| Formula | Symmetry | System | Functional | Remark | Result | experimental value |
|---|---|---|---|---|---|---|
| orthorhombic TiNiSi | Pnma | -1% biaxial strain in the (010) plane | PBEsol | - | cell volume per atom 13 Å³ per atom | unstrained TiNiSi (Pnma): volume 13.19 Å³/atom (diffraction) |
| Co9NbTaTi | P4mm | - | PET-OMat-S (machine-learned potential) | without LO-TO splitting | highest-frequency Γ mode without LO–TO splitting 274 cm⁻¹ | - |
| Cu2TeSe | P-6m2 | - | HSE06 | - | theoretical electronic band gap 0.0 eV | - |
| GaAs | - | -4.5% uniaxial strain along [111] | revPBE | - | wavenumber of the lowest-lying optical phonon at the Brillouin zone centre (negative if imaginary) 254.9 cm⁻¹ | - |
| Sc4AsN3 | Cm | - | r2SCAN | - | density ρ 3.592 g/cm3; avg. NN distance rNN 2.168 Å; a-axis length 12.13 Å; cell parameter along the b axis 3.855 Å; unit-cell edge length c 7.362 Å; β (conventional cell) 127.2 deg | - |
| ordered Sn0.2Si0.8C | R3m | at 12 GPa | GFN1-xTB (tight binding) | without LO-TO splitting | highest-frequency Γ mode without LO–TO splitting 946 cm⁻¹ | - |
| ordered Ge0.25Si0.75O2 | C2 | -0.5% uniaxial strain along [010] | GW (G₀W₀@PBE) | - | theoretical direct gap Eg,dir 8.076 eV | - |
| AgAu3S2 | C2/m | - | PBE | - | E_form 0.1 eV per atom | - |
| ordered W0.5Mo0.5SSe | P-6m2 | +3% biaxial strain in the (0001) plane, other dimensions held | PBE+D3(BJ) | doubtful: the gap is so narrow that the bands may be crossed or inverted | theoretical direct gap Eg,dir 0.355 eV | W0.5Mo0.5SSe (alloy, P63/mmc): optical gap 1.74 eV (nanostructure, UV-Vis absorbance) |
| ordered Na0.25Rb0.75H | Pmmm | - | PBE | doubtful | direction-averaged hole mass mh (harmonic mean) 0.878 m₀ | - |
| Pb2ZrRuO6 | Fm-3m | - | PBEsol | - | net spin moment 0.2 μB/atom | - |
| VMnTl2F7 | Imma | - | PBE+U | - | cell volume per atom 17 Å³ per atom | - |
| HfTe2 | P-3m1 | -4.5% uniaxial strain along [1-100], other dimensions held | PBE+D3(BJ) | - | theoretical electronic band gap 0.0 eV | - |
| Si4Ge2CSn | P3m1 | P3m1 order with 27% unlike pairs | PBE | - | DOS near EF (about ±0.4 eV) 0.113 states/eV per atom; relative energy taking the P3m1 atomic ordering with 31% unlike-species pairs as zero -101.8 meV/atom | - |
| AlGaInP3 | Cm | +0.5% uniaxial strain along [010] | PBEsol | - | cell volume per atom 22 Å³ per atom | - |
| L10 GaMn | P4/mmm | +1.5% biaxial strain in the (001) plane | PBEsol | - | theoretical electronic band gap 0.0 eV | - |